First-principles data

According to r²SCAN, TiMnCo2Ir2Ga2 (P-4m2, No. 115) has a calculated band gap including spin-orbit coupling of 0.00 eV.
At the HSE level, FeAl2S4 (I-4) shows a calculated minimum direct band gap of 3.28 eV.
According to r²SCAN, Ca2PtSi3 (Fmmm, No. 69) has a stiffness coefficient c44 of 36.3 GPa, a stiffness coefficient c55 of 67.9 GPa and a stiffness coefficient c66 of 36.2 GPa.
According to r²SCAN, NaBa2OsO6 (Fm-3m) has a magnetisation μ0M of 0.082 T and a spin polarization at the Fermi level of 97 %. Measurements on it find a net moment of 0.02 μB/atom (in a saturating field, roughly, the net moment of a canted antiferromagnet, at a low temperature, by magnetisation measurements, on a single crystal).
According to r²SCAN, Y2TiPt4Ge3 (P-4m2, No. 115) has a calculated band gap including spin-orbit coupling of 0.00 eV.
At the r2SCAN+U level, Y2V2O7 (Fd-3m) shows a bulk modulus B of 211 GPa.
At the r2SCAN+rVV10 level, C22H16Cd3N30S6 (P-1) shows an E above hull of 351 meV/atom, an atomization energy per atom of 4.69 eV/atom and a calculated density of 2.11 g cm⁻³.
According to r2SCAN+rVV10, Cs2CeThSe4 (P2/m, No. 10) has a (ρλ)_max (worst transport axis) of 99.2 ×10⁻¹⁶ Ω m².